Simulation summary

r2SCAN+rVV10 gives BiMnO3 [P4mm] a theoretical bandgap of 0.00 eV. In experiments on BiMnO3 (monoclinic distorted perovskite, C2/c), the band gap is 0.9 eV (powder, soft X-ray emission and absorption).
r2SCAN gives RbCdBrCl₂ [Cmmm] a theoretical bandgap of 2.32 eV.
HSEsol gives Na₂BaSnTe₄ [I4̄2m] a theoretical bandgap of 1.14 eV.
r2SCAN+rVV10 gives vacancy-ordered double perovskite Rb2SnBr6 [Fm-3m] a theoretical bandgap of 1.54 eV.
optB86b-vdW gives HoYO₃ [R32] (remark: 4f levels left out) a theoretical bandgap of 4.36 eV.
HSE06 predicts that FeNbO₄ [I4₁md] has a theoretical bandgap of 3.33 eV. When FeNbO4 (phase not stated) is measured, the optical gap is 2.05 eV (indirect, photoelectrolysis quantum efficiency).
r2SCAN+rVV10 predicts that AgGaSiSe4 [I-4] has a theoretical bandgap of 2.04 eV. Experimentally, AgGaSiSe4 (orthorhombic) has a band gap of 2.42 eV (100 K).
HSE06 gives RaSiN2 [Cmce] a theoretical bandgap of 3.81 eV.
r2SCAN+D4 gives C4H6S6 [C2] a theoretical bandgap of 2.28 eV.
r2SCAN gives CePdP [P6₃/mmc] a theoretical bandgap of 0.00 eV.
PBE predicts that GdAl₂ [P6₃/mmc] has a theoretical bandgap of 0.00 eV.
HSE06 gives half-Heusler TaFeSb [F-43m] a theoretical bandgap of 1.59 eV. Experiment gives it a band gap of 0.53 eV (room-temperature FTIR reflectance).
r2SCAN gives Ti₃VC₂N₂ [R3̄m] a theoretical bandgap of 0.00 eV.
r2SCAN predicts that CsNaSe [P4/nmm] has a theoretical bandgap of 2.71 eV.
rev-vdW-DF2 gives CdInO₂Cl [P3̄m1] a theoretical bandgap of 0.21 eV.
r2SCAN+U predicts that RbVTcO₅ [C2/c] has a theoretical bandgap of 0.61 eV.
r2SCAN+rVV10 gives CdFeBr₄ [R3̄m] a theoretical bandgap of 0.63 eV.
r2SCAN gives TlBiF₄ [P1̄] a theoretical bandgap of 4.22 eV.
PBE gives FeZrOF₅ [Cmc2₁] a theoretical bandgap of 1.50 eV.
r2SCAN gives CoPd₂S₄ [Fd3̄m] a theoretical bandgap of 0.00 eV.
GW (G₀W₀@r2SCAN) predicts that Ca₃SiO [Pnma] has a theoretical bandgap of 0.83 eV. Experiment gives it a band gap of 0.87 eV (powder, diffuse reflectance).
HSE06 gives CaMg₂AlN₃ [P6₃/mmc] a theoretical bandgap of 2.34 eV. Experimentally, it has a band gap of 3.54 eV (hexagonal layered, split Al site, powder, 300 K, diffuse reflection spectroscopy).
HSE06 gives MnCN₂ [R3̄m] a theoretical bandgap of 3.33 eV. In experiments on it, the band gap is 3.4 eV (powder, 295 K, N K-edge X-ray emission and absorption).
r2SCAN predicts that Ba₂CrOsO₆ [P6₃mc] has a theoretical bandgap of 1.26 eV.